{"compound": "zinc-blende Sn0.5Ge0.5", "system": "+3% biaxial strain in the (001) plane", "method": "r²SCAN", "electronic DOS in a window of about ±0.2 eV centered on the Fermi energy [states/eV per atom]": 0.029, "elastic strain energy [meV atom⁻¹]": 13.75, "average in-plane stress (σxx + σyy)/2 (tensile > 0) [GPa]": 2.527}
{"compound": "trigonal RhRu", "space_group": "P3m1", "system": "on the lattice of RhCu", "method": "LDA", "electronic DOS in a window of about ±0.2 eV centered on the Fermi energy [states/eV per atom]": 0.899, "mean Fermi velocity ⟨vF⟩ [10⁵ m/s]": 5.335}
{"compound": "tetragonal IrCu", "space_group": "P4/mmm", "system": "on the lattice of NiCu", "method": "GGA-PBEsol", "electronic DOS in a window of about ±0.2 eV centered on the Fermi energy [states/eV per atom]": 1.114, "mean Fermi velocity ⟨vF⟩ [10⁵ m/s]": 4.452}
{"compound": "Pt2Si", "space_group": "I4/mmm", "method": "GGA-PBE", "electronic DOS in a window of about ±0.2 eV centered on the Fermi energy [states/eV per atom]": 0.247, "mean Fermi velocity ⟨vF⟩ [10⁵ m/s]": 10.54}
{"compound": "tetragonal LaAu2B2", "space_group": "I4/mmm", "system": "on the lattice of LaCo2B2", "method": "r²SCAN+rVV10", "electronic DOS in a window of about ±0.2 eV centered on the Fermi energy [states/eV per atom]": 0.394, "ħω_p (directional average) [eV]": 5.218, "intraband plasma frequency ωp (E ∥ ab) [eV]": 4.652, "ωp ∥ c [eV]": 6.198, "direction-averaged resistivity scaling figure of merit (ρ0λ) [10⁻¹⁶ Ω m²]": 11.60, "ρλ perpendicular to the c-axis [10⁻¹⁶ Ω m²]": 13.41}
{"compound": "Heusler ZrPd2Al", "space_group": "Fm-3m", "method": "LDA", "electronic DOS in a window of about ±0.2 eV centered on the Fermi energy [states/eV per atom]": 0.675, "mean Fermi velocity ⟨vF⟩ [10⁵ m/s]": 3.998}
{"compound": "trigonal SrAl2Ge2", "space_group": "P-3m1", "system": "on the lattice of CaAl2Ge2", "method": "GGA-PBE", "electronic DOS in a window of about ±0.2 eV centered on the Fermi energy [states/eV per atom]": 0.129}
{"compound": "WSi2C3", "space_group": "P3m1", "method": "r²SCAN", "electronic DOS in a window of about ±0.2 eV centered on the Fermi energy [states/eV per atom]": 0.244, "ħω_p (directional average) [eV]": 2.790, "intraband plasma frequency ωp (E ∥ ab) [eV]": 3.180, "ωp ∥ c [eV]": 1.765, "direction-averaged resistivity scaling figure of merit (ρ0λ) [10⁻¹⁶ Ω m²]": 24.22, "ρλ perpendicular to the c-axis [10⁻¹⁶ Ω m²]": 19.04}
{"compound": "orthorhombic Sr3Al2Si2", "space_group": "Immm", "system": "on the lattice of Ba3Al2Si2", "method": "r²SCAN", "electronic DOS in a window of about ±0.2 eV centered on the Fermi energy [states/eV per atom]": 0.264}
{"compound": "hexagonal NiCuAl2", "space_group": "P-6m2", "method": "GGA-PBEsol", "electronic DOS in a window of about ±0.2 eV centered on the Fermi energy [states/eV per atom]": 0.382, "polycrystalline shear modulus in the Voigt-Reuss-Hill approximation [GPa]": 68.96, "Young's modulus E in the Hill approximation [GPa]": 177.1, "C11 [GPa]": 199.7, "C12 [GPa]": 91.60, "C13 [GPa]": 94.28}
{"compound": "hexagonal Ti2InC", "space_group": "P63/mmc", "system": "at 10 GPa", "method": "PBE+SOC", "electronic DOS in a window of about ±0.2 eV centered on the Fermi energy [states/eV per atom]": 0.298}
{"compound": "AlB2-type NbB2", "space_group": "P6/mmm", "system": "at 6 GPa", "method": "rev-vdW-DF2", "electronic DOS in a window of about ±0.2 eV centered on the Fermi energy [states/eV per atom]": 0.336, "mean Fermi velocity ⟨vF⟩ [10⁵ m/s]": 8.338}
{"compound": "V2C", "space_group": "P-3m1", "system": "on the lattice of Nb2C", "method": "AM05", "electronic DOS in a window of about ±0.2 eV centered on the Fermi energy [states/eV per atom]": 0.841, "mean Fermi velocity ⟨vF⟩ [10⁵ m/s]": 1.866}
{"compound": "B2 YAg", "method": "GGA-PBEsol", "electronic DOS in a window of about ±0.2 eV centered on the Fermi energy [states/eV per atom]": 0.652, "mean Fermi velocity ⟨vF⟩ [10⁵ m/s]": 5.460, "polycrystalline shear modulus in the Voigt-Reuss-Hill approximation [GPa]": 29.25, "Young's modulus E in the Hill approximation [GPa]": 77.74, "C11 [GPa]": 101.8, "C12 [GPa]": 62.48, "measured": "C11 = 102.4 GPa (300 K, experiment quoted from Morris et al. 2004), C12 = 54 GPa (300 K, experiment quoted from Morris et al. 2004)"}
{"compound": "ZrTaSi", "space_group": "Ima2", "method": "GGA-PBE", "electronic DOS in a window of about ±0.2 eV centered on the Fermi energy [states/eV per atom]": 0.555}
{"compound": "cubic LuAl3", "space_group": "Pm-3m", "system": "on the lattice of ScAl3", "method": "optB88-vdW", "electronic DOS in a window of about ±0.2 eV centered on the Fermi energy [states/eV per atom]": 0.303, "mean Fermi velocity ⟨vF⟩ [10⁵ m/s]": 7.861}
{"compound": "rhombohedral MoTiN2", "space_group": "R3m", "method": "r²SCAN", "electronic DOS in a window of about ±0.2 eV centered on the Fermi energy [states/eV per atom]": 0.572, "mean Fermi velocity ⟨vF⟩ [10⁵ m/s]": 2.614}
{"compound": "Mo3Al5", "space_group": "P4/mmm", "method": "LDA", "electronic DOS in a window of about ±0.2 eV centered on the Fermi energy [states/eV per atom]": 0.679}
{"compound": "tetragonal CoMoSi4", "space_group": "P4/mmm", "method": "GGA-PBE", "electronic DOS in a window of about ±0.2 eV centered on the Fermi energy [states/eV per atom]": 0.237}
{"compound": "MoSiC2", "space_group": "P63mc", "method": "r²SCAN", "electronic DOS in a window of about ±0.2 eV centered on the Fermi energy [states/eV per atom]": 0.310}
{"compound": "cubic YP", "space_group": "Fm-3m", "method": "GGA-PBE", "electronic DOS in a window of about ±0.2 eV centered on the Fermi energy [states/eV per atom]": 0.105, "ħω_p (directional average) [eV]": 2.234, "direction-averaged resistivity scaling figure of merit (ρ0λ) [10⁻¹⁶ Ω m²]": 65.25}
{"compound": "tetragonal TiS", "space_group": "P4/nmm", "system": "on the lattice of ZrS", "method": "r²SCAN", "electronic DOS in a window of about ±0.2 eV centered on the Fermi energy [states/eV per atom]": 0.874, "mean Fermi velocity ⟨vF⟩ [10⁵ m/s]": 4.218, "ħω_p (directional average) [eV]": 5.453, "intraband plasma frequency ωp (E ∥ ab) [eV]": 6.581, "ωp ∥ c [eV]": 1.606, "direction-averaged resistivity scaling figure of merit (ρ0λ) [10⁻¹⁶ Ω m²]": 8.354}
{"compound": "hexagonal TiP", "space_group": "P63/mmc", "method": "GGA-PBEsol", "electronic DOS in a window of about ±0.2 eV centered on the Fermi energy [states/eV per atom]": 0.352}
{"compound": "tetragonal AgAl3", "space_group": "I4/mmm", "method": "GGA-PBEsol", "electronic DOS in a window of about ±0.2 eV centered on the Fermi energy [states/eV per atom]": 0.335, "mean Fermi velocity ⟨vF⟩ [10⁵ m/s]": 13.30, "ħω_p (directional average) [eV]": 10.14, "intraband plasma frequency ωp (E ∥ ab) [eV]": 10.31, "ωp ∥ c [eV]": 9.801, "direction-averaged resistivity scaling figure of merit (ρ0λ) [10⁻¹⁶ Ω m²]": 6.721}